| compound | space group | case | functional | remark | result | measured |
|---|---|---|---|---|---|---|
| PtNiCu6 | P4/mmm | +1.5% biaxial strain in the (001) plane | DFT (PBE) | - | lattice parameter a 3.737 Å; c 7.111 Å; density 10.62 g/cm^3; average distance from each atom to its closest neighbor 2.553 Å; shortest Cu–X distance (X in the first shell) 2.527 Å; d_max from Cu to its first coordination shell 2.642 Å | - |
| CrMnLaGe2 | I-4m2 | - | DFT (LDA) | not the ground state | density of states within about 0.2 eV of the Fermi energy 1.200 states/eV per atom; spin polarisation of the electronic states near the Fermi level 7.18 %; highest spin moment of any atom 3.190 μB | - |
| CoNiRhAl | I-4m2 | - | DFT (PBEsol) | - | density of states within about 0.2 eV of the Fermi energy 1.030 states/eV per atom; average Fermi velocity 2.544 10⁵ m/s; spin polarisation of the electronic states near the Fermi level -46.45 %; highest spin moment of any atom 1.232 μB; intraband plasma frequency ωp (isotropic average) 4.854 eV; bare in-plane plasma frequency ωp,ab 4.765 eV | - |
| Fe2W Laves phase | - | - | DFT (PBEsol) | doubtful | magnetic moment 0.4 μ_B/atom | - |
| ZnCoSiO4 | Imma | -1% (100) biaxial strain | DFT (PBEsol) | - | d_max from Co to its first coordination shell 1.985 Å; εzz (z normal to the (100) plane) 0.758 % | - |
| Cd2Zn6S7Se | P3m1 | -1.6% biaxial strain in the (0001) plane | DFT (PBEsol) | - | E(ε) − E(0) 4.983 meV/atom | - |
| SnFe3 | Pm-3m | - | revTPSS | - | magnetic moment 1.8 μ_B/atom | SnFe3 (P63/mmc): saturation moment per atom 1.7 μB (single crystal, 2 K, SQUID magnetometry) |
| VMgSrO4 | I4mm | - | DFT (r2SCAN) | - | density of states within about 0.2 eV of the Fermi energy 0.286 states/eV per atom; spin polarisation of the electronic states near the Fermi level 96.06 %; highest spin moment of any atom 0.767 μB | - |
| Pd2Si3 | P-3m1 | - | SevenNet-l3i5 (machine-learned potential) | doubtful: it relaxed to a cell whose proportions differ from the given one's by over 8% | average volume per atom 16 A^3/atom | - |
| Zn6S3SeTe2 | P3m1 | -0.8% biaxial strain in the (0001) plane | DFT (LDA) | - | computed minimum direct band gap 0.183 eV | - |
| Sn2SiGeO8 | Cmmm | - | DFT (LDA) | - | harmonic average of the effective mass of holes over crystal directions 1.398 m_0 | - |
| PbRbI2Br | Pmmm | external pressure of 4 GPa | DFT (PBEsol) | - | computed minimum direct band gap 1.828 eV | - |
| zirconium disulfide | - | two-dimensional crystal | DFT (LDA) | - | computed minimum direct band gap 1.565 eV | - |
| MoSSe | P-6m2 | - | PBE+D3(BJ) | - | average volume per atom 18 A^3/atom | - |
| TaHf3C4 | Pm-3m | - | DFT (PBE) | - | average volume per atom 12 A^3/atom | - |
| RuIr2NbO8 | Cmm2 | -1% biaxial strain in the (001) plane | DFT (PBEsol) | - | average volume per atom 11 A^3/atom | - |
| In3Ga4AlP8 | Pm | - | PET-OMat-S (machine-learned potential) | - | average volume per atom 23 A^3/atom | - |
| AuGaS2 | P3m1 | - | DFT (LDA) | doubtful: it includes the strain energy of another functional's geometry | ΔHf -0.3 eV per atom | - |
| MoWGe2Si2 | P4mm | - | LAK | doubtful: it includes the strain energy of another functional's geometry | ΔHf -0.1 eV per atom | - |
| SnC | I-4m2 | on the lattice of GeC | DFT (PBE) | - | computed band gap Eg 0.0 eV | - |
| ZrSiC2 | P3m1 | at 9 GPa | DFT (PBEsol) | - | lattice parameter a 3.239 Å; c 38.58 Å; density 4.754 g/cm^3; average distance from each atom to its closest neighbor 1.956 Å; shortest Si–X distance (X in the first shell) 1.825 Å; d_max from Si to its first coordination shell 1.955 Å | - |
| gallium selenide | - | two-dimensional crystal, strained +0.75% along both in-plane axes | DFT (r2SCAN) | - | average distance from each atom to its closest neighbor 2.457 Å; thickness t measured between outermost atomic centres 4.731 Å; shortest Ga–X distance (X in the first shell) 2.441 Å; d_max from Ga to its first coordination shell 2.472 Å | - |
| alpha-quartz silica | - | - | DFT (r2SCAN) | - | computed minimum direct band gap 6.640 eV | SiO2 (P42/mnm): optical gap 8.75 eV (single crystal, 290 K, optical absorption threshold) |
| TaVMoO8 | Cm | at 7.5 GPa | DFT (PBEsol) | - | average volume per atom 13 A^3/atom | - |
| TiHfSe2Te2 | - | two-dimensional crystal, uniaxially strained by +1% along a shortest lattice vector | DFT (PBE) | - | E(ε) − E(0) 0.320 meV/atom; σ2D (uniaxial, tensile positive) 0.455 N/m | - |
| ScTaO4 | Cmc21 | - | DFT (PBEsol) | - | average volume per atom 13 A^3/atom | - |
| SiGe | Pmma | -3% (100) biaxial strain | HSEsol | - | computed band gap Eg 0.4 eV | Si0.5Ge0.5 (alloy, amorphous): optical gap 1.43 eV (film, hydrogenated a-Si,Ge:H, about 50 at.% Ge, magnetron sputtered, Tauc plot) |
| NiCrAs | P-62m | - | CHGNet 0.3.0 (machine-learned potential) | - | average volume per atom 13 A^3/atom | volume 13.09 Å³/atom (diffraction) |
| AlGaInN3 | Imm2 | - | DFT (PBEsol) | - | average volume per atom 12 A^3/atom | - |
| NiPbS2 | P-3m1 | - | MACE-MPA-0 (machine-learned potential) | doubtful: it relaxed to a cell whose proportions differ from the given one's by over 8% | elastic stiffness c44 29.33 GPa; Poisson's ratio (Voigt–Reuss–Hill average) 0.366; longitudinal sound speed in the polycrystalline material 3.629 km/s; shear sound speed (polycrystalline) 1.670 km/s; elastic Debye temperature θD 209.1 K | - |
| TiAl2SrO6 | R32 | external pressure of 1.5 GPa | PBE0 | - | computed band gap Eg 3.8 eV | - |
| SmPdGa3 | I-4m2 | - | DFT (PBE) | - | magnetic moment 1.2 μ_B/atom | - |